Calculated properties

Within DFT (PBE), Mg3Zn2O5 [C2/m] is found to have a lattice constant a of 10.05 angstrom, a lattice constant b of 3.031 angstrom and a unit cell dimension c of 7.416 angstrom.
A (100) slab of IrPtSi2 (slab thickness of about 7 Å, indexed in the ordered cell, Ir atoms nearest the surface replaced with Co) was studied in DFT-LDA, where its vacuum work function equals 4.91 eV.
Within HSE06 hybrid DFT, Cd2SSe(11-20) surface [P3m1] (t_film = 4.3 Å) is found to have a calculated energy band gap of 3.17 eV.
Within DFT (PBE), a two-dimensional crystal of Hf2S8TiZr is found to have an EA of 5.45 eV.
zinc-blende GeSi(110) surface (d_slab = 9.9 Å, hydrogen termination) was studied in HSE06@PBE, where its calculated smallest direct gap equals 1.697 eV.
Within PET-OMat-S (machine-learned potential), zirconium silicate (ZrSiO4) [C2] is found to have a volume of 23.7 A^3/atom. As measured, ZrSiO4 (I41/amd) has a volume of 10.97 Å³/atom (diffraction).
Within DFT (PBE), the (010) surface of PtNiGe2 [P21/m] (3.6 Å film) is found to have a D(E) averaged from about 0.2 eV below to about 0.2 eV above E_F of 0.467 states/eV per atom.
Sb_W (next to 6 Se) in MoSe2Te2W [P3m1] (doped with 16.7% antimony) was studied in r2SCAN+rVV10, where its lattice constant a equals 3.485 angstrom, its unit cell dimension c equals 27.07 angstrom, its average distance from the dopant site to its 6 nearest neighbors equals 2.770 angstrom and its ΔV/V (per-atom volumes) equals 2.988 %.
Within r2SCAN+rVV10, V_W^× (next to 6 Ge and 4 Si) in Ge3Si5W4 [Amm2] (24-atom host supercell) is found to have a D(E) averaged from about 0.4 eV below to about 0.4 eV above E_F of 0.199 states/eV per atom.
Within r2SCAN meta-GGA, CoGeIrSi(100) surface [P2_1] (t_film = 4.6 Å) (remark: doubtful) is found to have a vacuum work function of 4.68 eV.
Within HSE06@PBE, the (010) facet of hafnium silicate (HfSiO4) [Cmmm] (t_film = 13.1 Å) is found to have an EA of 5.01 eV.
Within r2SCAN meta-GGA, Au3Cr(111) surface [Pm-3m] (t_film = 4.7 Å) is found to have a calculated energy band gap of 0.00 eV.
Within PET-OMat-S (machine-learned potential), the (110) surface of chalcopyrite AgInSe2 [I-42d] (8.6 Å film) is found to have an E_surf of 0.26 J/m^2.
body-centered cubic gold was studied in PBE+rVV10L, where its calculated energy band gap equals 0.00 eV. Experimentally, Au (phase not stated) has a band gap of 0 eV (a metal, no gap).
The (100) surface of Ag3Sn [Pmmn] (4.8 Å film) was studied in revPBE (remark: doubtful: it includes the strain energy of another functional's geometry), where its E_surf equals 0.36 J/m^2.
Within r2SCAN meta-GGA, SnSb2S2Te2 [R-3m] is found to have a formation energy from the elements of -0.07 eV/atom.
Within PW91, the (100) surface of K4IrO4 [I4/m] (15.6 Å film) is found to have a largest local magnetic moment (spin contribution) of 1.570 μB.
GeNi3PdSi(010) surface [P2_1/m] (t_film = 5.6 Å) was studied in DFT (PBE), where its vacuum work function equals 4.73 eV.
Within DFT-LDA, LiNaNb2O6 [R3] is found to have a ⟨ε_∞⟩ of 5.356, a static refractive index n(0) averaged over directions of 2.314 and a refractive index difference n_e − n_o of -0.057.
alpha-rhodium(III) oxide(0001) surface (t_film = 14.0 Å) was studied in DFT (PBEsol), where its calculated energy band gap equals 0.41 eV. Experiment gives bulk Rh2O3 (I, R-3c) a band gap of 1.4 eV.
Within DFT (PBE), CoPW(010) surface [Pnma] (t_film = 7.5 Å) is found to have an E_surf of 2.49 J/m^2.
Within PET-OMAD-S (machine-learned potential), AlGa3N4 [Pm] is found to have a formation energy from the elements of -0.83 eV/atom.
Within r2SCAN meta-GGA, CdSeTe3Zn3 [R3m] is found to have an average electron effective mass of 0.11 m_0.
Within optB88-vdW, a neutral In-on-Al antisite in InAlSb2 [P3m1] (36-atom cell) is found to have a calculated largest gap near E_F of 0.315 eV and a calculated energy separation between the highest filled and lowest empty states of 0.315 eV.